We ran SCAN+rVV10 on CaWF6 in P312, no. 149 and found that its ΔHf is -3.02 eV per atom. When Ge6S5Te in C2/m, no. 12 is calculated with SCAN (remark: doubtful: it includes the strain energy of another functional's geometry), the ΔHf is -0.14 eV per atom. We ran PBEsol on Mg6SeSTe4 in C2/m, no. 12 and found that its ΔHf is -0.97 eV per atom. When NbRu2Al in Fm-3m is calculated with RPA@r²SCAN (remark: doubtful: it includes the strain energy of another functional's geometry), the ΔHf is -0.69 eV per atom. We ran mBEEF on Ti4V2C3 in P31m, no. 157 and found that its ΔHf is -0.59 eV per atom. When LaSb2O4Cl in P4/mmm is calculated with r2SCAN, the ΔHf is -2.18 eV per atom. When Cs2Na2TiTe4 in C222, no. 21 is calculated with PET-MAD-S 1.6+D3(BJ) (machine-learned potential), the ΔHf is -1.14 eV per atom. When Ta2WN3 in R32, no. 155 is calculated with TPSS, the ΔHf is -0.84 eV per atom. When CsAlSe2 in C2/c, no. 15 is calculated with PBEsol, the ΔHf is -1.17 eV per atom. When Mg2Hg4Se5Te in P3m1 is calculated with LDA (remark: doubtful: it includes the strain energy of another functional's geometry), the ΔHf is -0.49 eV per atom. When La4BiAsSb2 in P2/m, no. 10 is calculated with N12, the ΔHf is -1.16 eV per atom. When BaSrAuP in F-43m, no. 216 is calculated with PBEsol, the ΔHf is -0.88 eV per atom. We ran SevenNet-l3i5 (machine-learned potential) on Ti3In3Al2 in P-62m, no. 189 and found that its ΔHf is -0.19 eV per atom. When Cs2ThCl4IBr in Cm is calculated with PET-OMat-S (machine-learned potential), the ΔHf is -2.17 eV per atom. When Ca2AgSb in Fm-3m, no. 225 is calculated with PBEsol, the ΔHf is -0.70 eV per atom. When Sr3Bi2 in R-3 is calculated with r²SCAN+D4 (remark: doubtful: it includes the strain energy of another functional's geometry), the ΔHf is -1.11 eV per atom. When PbWF6 in P312, no. 149 is calculated with SCAN+rVV10, the ΔHf is -2.35 eV per atom. We ran HSE06 on Ti2VB6 in P6/mmm, no. 191 (remark: doubtful: it includes the strain energy of another functional's geometry) and found that its ΔHf is -1.03 eV per atom. When NiCo2Sn2 in P-6m2, no. 187 is calculated with HSE06 (remark: not the ground state; doubtful), the ΔHf is -0.15 eV per atom. When HfTaWMo in Pm, no. 6 is calculated with LDA, the ΔHf is 0.00 eV per atom. When Mo6Sn2O in P-3m1 is calculated with LDA (remark: doubtful: it includes the strain energy of another functional's geometry), the ΔHf is -0.11 eV per atom. We ran r2SCAN on Ti2Ru4IrAl3 in P4mm, no. 99 and found that its ΔHf is -0.89 eV per atom. When BeZn2PbTe4 in P-42m, no. 111 is calculated with HSE06, the ΔHf is -0.36 eV per atom. We ran SCAN+rVV10 on Au2Ga2Sn in P-3m1, no. 164 and found that its ΔHf is -0.22 eV per atom. When HgAlSBr in P3m1, no. 156 is calculated with RPA@r²SCAN, the ΔHf is -1.03 eV per atom. When Zr6Ag3Al2In in Cmmm, no. 65 is calculated with r2SCAN, the ΔHf is -0.26 eV per atom. We ran LDA on Ge5S2Te3 in Cm, no. 8 and found that its ΔHf is -0.16 eV per atom. When La3HF2Cl6 in Cm, no. 8 is calculated with BLYP+D3, the ΔHf is -2.87 eV per atom. We ran HSE06 on CaLu2S3 in P-3m1 (remark: doubtful: it includes the strain energy of another functional's geometry) and found that its ΔHf is -2.10 eV per atom. When YAl3 (P63/mmc) is measured, the formation enthalpy is -186 kJ/mol (give or take 0.019, at 298 K, by high-temperature Calvet calorimetry). When beta-yttrium trialuminide is calculated with HSE06 (remark: doubtful: it includes the strain energy of another functional's geometry), the ΔHf is -0.50 eV per atom. When K2TaSCl5 in I4mm, no. 107 is calculated with PBEsol, the ΔHf is -1.62 eV per atom. We ran MS2 on Sr2AlVO6 in Fm-3m, no. 225 and found that its ΔHf is -3.03 eV per atom.